Computed values

We ran HSEsol on ordered Cd0.5Hg0.5Cl2 (space group C2/m, no. 12) and found that its calculated minimum direct band gap is 3.745 eV. When an ordered Ga0.5Sc0.5N(11-20) slab (space group R3m, no. 160) (9.9 Å film) is calculated with HSE06, the calculated minimum direct band gap is 2.824 eV. We ran HSE06@PBE on a scheelite-type yttrium arsenate(001) slab (11.1 Å film) and found that its calculated minimum direct band gap is 5.834 eV. We ran PBE+D4 on an ordered ZnS0.5Se0.5(11-20) slab (space group P3m1, no. 156) (7.8 Å film) and found that its calculated minimum direct band gap is 2.475 eV. When a 2D sheet of lead iodide (PbI2) (space group Cmce, no. 64) (2 layers) is calculated with LDA, the calculated minimum direct band gap is 2.350 eV. Experiment gives PbI2 (R-3m) a band gap of 2.8 eV (film, 2 layers, scanning tunnelling spectroscopy). When the (111) surface of Cu2O (space group Pn-3m) (5.0 Å film) is calculated with HSE03, the calculated minimum direct band gap is 1.744 eV. In experiments on bulk Cu2O (Pn-3m), the band gap is 2.2 eV (direct). We ran LDA on a 2D sheet of antimony trisulfide (Sb2S3) (space group P-3m1, no. 164) (2 layers) and found that its calculated minimum direct band gap is 0.469 eV. Experiment gives bulk Sb2S3 (Pnma) a smallest direct gap of 1.72 eV (single crystal, optical absorption). When an ordered CuCl0.5Br0.5(010) slab (space group Pmc2_1, no. 26) (13.2 Å film) is calculated with PBE, the calculated minimum direct band gap is 0.968 eV. We ran PBE0@PBE on monoclinic zirconia and found that its calculated minimum direct band gap is 6.375 eV. When it is measured, the smallest direct gap is 5.3 eV (monoclinic, electron energy loss spectroscopy). We ran PBEsol on a monoclinic sodium hydroxide(010) slab (5.1 Å film) and found that its calculated minimum direct band gap is 2.521 eV. We ran HSE06@PBE on a Ge3Si2Sn(100) slab (space group I-4m2, no. 119) (6.1 Å film, hydrogen-capped) and found that its calculated minimum direct band gap is 1.699 eV. We ran HSEsol on marcasite-type FeP2 (space group Pnnm) and found that its calculated minimum direct band gap is 1.782 eV.